Compound & Space group & System & Functional & Remark & Net moment [μB per atom] & measured \\
\hline
Sc2VAlO6 & R3 & - & AM05 & - & 0.20 & - \\
Fe1 Mo4 W5 & P4/mmm & in the unit cell of Nb$_{5}$Mo$_{4}$Fe & DFT-PBEsol & - & 0.22 & - \\
Cr1 Pb1 Rh2 & I4/mmm & - & LDA (VWN) & - & 0.00 & - \\
CaFeTeO6 & P312 & spins up-up-down & TASK & - & 0.15 & - \\
XA-type Fe$_{2}$CoSi & - & biaxially strained by +3% in the (001) plane, cell otherwise fixed & hybrid DFT (HSE06) & doubtful: the run may have ended in a false, metastable or unconverged electronic or spin state & 1.67 & unstrained Fe2CoSi (F-43m): saturation moment per atom = 1.22 μB (polycrystal, 5 K, SQUID magnetometry at 5 T) \\
S4 V1 Zr1 & I$\bar{4}$ & - & DFT-PBEsol & - & 0.16 & - \\
S1 Si1 U1 & P4/nmm & biaxially strained by +2.4% in the (001) plane, cell otherwise fixed & LDA (VWN) & - & 0.56 & - \\
IrCoNi2Al4 & Pmmm & - & DFT-PBEsol & - & 0.07 & - \\
Fe2 Ir2 Pd3 Pt1 & Pmmm & - & MS-B86bl & - & 1.05 & - \\
Mn1 Sn1 Sr1 & P4/nmm & at 2 GPa & HSEsol & - & 0.00 & - \\
CrTe2 & Pnnm & -0.5% biaxial strain in the (001) plane & DFT (r2SCAN) & not the ground state & 0.00 & unstrained CrTe2 (P-3m1): saturation moment per atom = 0.7 μB (magnetisation) \\
Pt3 V1 & P6$_{3}$/mmc & - & vdW-DF-cx & - & 0.14 & Pt3 V1 (Pm-3m): saturation moment per atom = 0.025 μB (4.2 K, high-field magnetization to 150 kOe) \\
Mg3 Mn1 O4 & Pmmm & - & TASK & - & 0.00 & - \\
Au2 U1 & Cmmm & biaxially strained by +3% in the (001) plane, cell otherwise fixed & DFT-PBEsol & - & 0.00 & - \\
Mn4CuTe8 & F-43m & - & DFT-PBEsol & - & 0.85 & - \\
Fe2WMoS8 & Imm2 & - & DFT (LDA) & - & 0.20 & - \\
O8 V1 W3 & Immm & - & DFT-PBEsol & - & 0.06 & - \\
Br1 Cs2 F6 Fe1 & I4/mmm & AFM, alternating (110) planes & mTASK & - & 0.00 & - \\
In3 Mn1 Sr1 & Pm$\bar{3}$m & -1% strain applied along the [001] axis & HLE16 & - & 0.00 & - \\
Al5 Co1 Cu2 Ni2 & P4mm & - & DFT-PBEsol & - & 0.04 & - \\
Co1 Fe1 Ni1 Pt1 & P4mm & - & rSCAN & - & 1.56 & Fe0.25Co0.25Ni0.25Pt0.25 (alloy, Fm-3m): saturation moment per atom = 1.464 μB (magnetization isotherm at 50 K) \\
Co2 Pu1 Si2 & Fmmm & - & DFT-PBEsol & - & 0.00 & - \\
Cu1 Fe5 Se8 & F$\bar{4}$3m & - & MVS & doubtful: the run may have ended in a false, metastable or unconverged electronic or spin state & 0.88 & - \\
Al2CoSn & P63/mmc & on the lattice of Mg2CoSn & DFT (r2SCAN) & - & 0.30 & - \\